{"formula": "Mg₃Cd₂BeZn₂S₈", "sg": "Cmm2", "xc": "PBE", "directional harmonic mean hole mass ⟨1/m_h*⟩⁻¹ [m₀]": 0.596}
{"formula": "Zn₄S₂SeTe", "sg": "Cm", "xc": "LDA", "directional harmonic mean hole mass ⟨1/m_h*⟩⁻¹ [m₀]": 0.232}
{"formula": "MgSn₅O₆", "sg": "Pmm2", "case": "ultrathin sheet, 2 layers", "xc": "r²SCAN+D3(BJ)", "directional harmonic mean hole mass ⟨1/m_h*⟩⁻¹ [m₀]": 0.979}
{"formula": "ordered GaTe₀.₅Se₀.₅", "sg": "P3m1", "xc": "revPBE+D3(BJ)", "directional harmonic mean hole mass ⟨1/m_h*⟩⁻¹ [m₀]": 0.150}
{"formula": "ScPb₂NbO₆", "sg": "Amm2", "xc": "PBEsol", "directional harmonic mean hole mass ⟨1/m_h*⟩⁻¹ [m₀]": 0.570}
{"formula": "3R-MoS₂", "measured": "MoS2 (2H, P63/mmc): hole mass 0.8 m_e (in the basal plane, 20 K, ARPES)", "xc": "rev-vdW-DF2", "directional harmonic mean hole mass ⟨1/m_h*⟩⁻¹ [m₀]": 0.751}
{"formula": "HfTiO4", "sg": "I41md", "xc": "GLLB-SC", "directional harmonic mean hole mass ⟨1/m_h*⟩⁻¹ [m₀]": 2.374}
{"formula": "Ga₂Al₅PAs₆", "sg": "Cm", "xc": "PBEsol", "directional harmonic mean hole mass ⟨1/m_h*⟩⁻¹ [m₀]": 0.221}
{"formula": "Ge₂SnN₄", "sg": "Cc", "xc": "LDA", "remark": "doubtful", "directional harmonic mean hole mass ⟨1/m_h*⟩⁻¹ [m₀]": 1.488}
{"formula": "Sc₂PdPtSb₂", "sg": "P-4m2", "xc": "PBE", "remark": "doubtful: the gap is so narrow that the bands may be inverted", "directional harmonic mean hole mass ⟨1/m_h*⟩⁻¹ [m₀]": 0.279}
{"formula": "beta-GaS", "sg": "P63/mmc", "case": "sheet, 3 layers", "xc": "LDA", "directional harmonic mean hole mass ⟨1/m_h*⟩⁻¹ [m₀]": 4.761}
{"formula": "WMoSe4", "sg": "C2/m", "case": "sheet, 2 layers", "xc": "PBE+D3(BJ)", "directional harmonic mean hole mass ⟨1/m_h*⟩⁻¹ [m₀]": 1.256}
{"formula": "Zn₂SnSiN₄", "sg": "Pc", "xc": "PBE", "directional harmonic mean hole mass ⟨1/m_h*⟩⁻¹ [m₀]": 0.925}
{"formula": "LuInAl₂O₆", "sg": "R3", "xc": "r2SCAN", "directional harmonic mean hole mass ⟨1/m_h*⟩⁻¹ [m₀]": 2.303}
{"formula": "Hf₃ZrSe₆S₂", "case": "ultrathin sheet", "xc": "r2SCAN", "directional harmonic mean hole mass ⟨1/m_h*⟩⁻¹ [m₀]": 0.210, "mixing energy relative to isostructural Hf₃ZrS₈ and Hf₃ZrSe₈ sheets [meV atom⁻¹]": -1.630}
{"formula": "MgCd2In2SiO8", "sg": "Cm", "xc": "PBE", "remark": "doubtful", "directional harmonic mean hole mass ⟨1/m_h*⟩⁻¹ [m₀]": 7.385}
{"formula": "Al₄In₂Ga₂Te₃Se₅", "sg": "Pm", "xc": "PBE+D3(BJ)", "directional harmonic mean hole mass ⟨1/m_h*⟩⁻¹ [m₀]": 0.271, "enthalpy of mixing ΔH_mix from the Pm end members In₆Ga₂Te₃Se₅ and Al₆Ga₂Te₃Se₅ [meV atom⁻¹]": -8.188}
{"formula": "ordered Ga₀.₄Al₀.₆As", "sg": "Cm", "xc": "LDA", "directional harmonic mean hole mass ⟨1/m_h*⟩⁻¹ [m₀]": 0.151}
{"formula": "ordered ZrS₀.₅Se₁.₅", "sg": "Cm", "case": "ultrathin sheet, 1 layer", "xc": "LDA", "directional harmonic mean hole mass ⟨1/m_h*⟩⁻¹ [m₀]": 0.160}
{"formula": "ordered Ga₀.₅Al₀.₅P", "sg": "P3m1", "xc": "WC", "directional harmonic mean hole mass ⟨1/m_h*⟩⁻¹ [m₀]": 0.321}
{"formula": "Hf₂ZrS₂Se₄", "sg": "Cm", "case": "ultrathin sheet, 1 layer", "xc": "TPSS", "directional harmonic mean hole mass ⟨1/m_h*⟩⁻¹ [m₀]": 0.207}
{"formula": "ScAl₃Ga₄S₁₂", "sg": "R3", "xc": "PBE", "directional harmonic mean hole mass ⟨1/m_h*⟩⁻¹ [m₀]": 1.079, "enthalpy of mixing ΔH_mix from the R3c end members ScGaS₃ and AlGaS₃ [meV atom⁻¹]": 5.931}
{"formula": "ZrGeSi₂N₄O₂", "sg": "P1", "xc": "PBE", "directional harmonic mean hole mass ⟨1/m_h*⟩⁻¹ [m₀]": 3.043, "enthalpy of mixing ΔH_mix from the Cc end members GeSiN₂O and ZrSiN₂O [meV atom⁻¹]": 37.81}
{"formula": "SnGe3Si8", "sg": "P1", "xc": "r2SCAN", "directional harmonic mean hole mass ⟨1/m_h*⟩⁻¹ [m₀]": 0.177}
{"formula": "Bi₂Te₂S", "sg": "R3m", "xc": "PBE+D3(BJ)", "directional harmonic mean hole mass ⟨1/m_h*⟩⁻¹ [m₀]": 0.154}
{"formula": "ordered AlP₀.₂Sb₀.₈", "sg": "Imm2", "xc": "PBEsol", "directional harmonic mean hole mass ⟨1/m_h*⟩⁻¹ [m₀]": 0.295}
{"formula": "Cs₃CuO", "sg": "P6₃/mmc", "xc": "LDA", "directional harmonic mean hole mass ⟨1/m_h*⟩⁻¹ [m₀]": 6.972, "highest zone-center phonon frequency of the computed cell [cm^-1]": 354.9}
{"formula": "HfZr2TiO8", "sg": "C222", "xc": "r2SCAN", "remark": "doubtful", "directional harmonic mean hole mass ⟨1/m_h*⟩⁻¹ [m₀]": 2.862}
{"formula": "HgIn2Se4", "sg": "C2", "xc": "r2SCAN", "directional harmonic mean hole mass ⟨1/m_h*⟩⁻¹ [m₀]": 0.270}
{"formula": "Ba₃ZrSn₂O₉", "sg": "P-3m1", "xc": "PBEsol", "remark": "doubtful", "directional harmonic mean hole mass ⟨1/m_h*⟩⁻¹ [m₀]": 1.075}
{"formula": "ordered Sn₀.₅Ge₀.₅O", "case": "ultrathin sheet", "xc": "PBEsol", "directional harmonic mean hole mass ⟨1/m_h*⟩⁻¹ [m₀]": 1.341}
{"formula": "Mg₂Zn₂Si₄P₅N₃", "sg": "P1", "xc": "r2SCAN", "directional harmonic mean hole mass ⟨1/m_h*⟩⁻¹ [m₀]": 0.784}